Simulation summary

monoclinic ZrO2
functional: DFT (LDA)
cell volume per atom: 11 Å^3/atom
measured: volume 11.73 Å³/atom (298 K, diffraction)

orthorhombic Pt2GeSi (space group Pmc2_1, orthorhombic), -1.5% uniaxial strain along [010]
functional: PET-OMat-S (machine-learned potential)
cell volume per atom: 16 Å^3/atom

Ni2CuSn (space group Amm2)
functional: PET-OMat-S (machine-learned potential)
bulk modulus K: 148 GPa

trigonal Ba2SrSi6 (space group P-3m1, trigonal)
functional: DFT (LDA)
remark: doubtful: it includes the strain energy of another functional's geometry
ΔHf: -0.4 eV atom⁻¹

orthorhombic Ga2AlAs3 (space group Imm2, orthorhombic), +1.6% uniaxial strain along [010], other dimensions held
functional: GFN1-xTB (tight binding)
remark: without LO-TO splitting
highest Γ-point phonon frequency: 315 cm-1

trigonal Ga7AlP8 (space group P3m1, trigonal)
functional: DFT (PBEsol)
cell volume per atom: 20 Å^3/atom

tetragonal WNbO4 (space group P-42_1m, tetragonal)
functional: DFT (PBEsol)
cell volume per atom: 11 Å^3/atom

PbSe, two-dimensional (2D) nanosheet
functional: DFT (PBE)
CBM depth below vacuum: 3.1 eV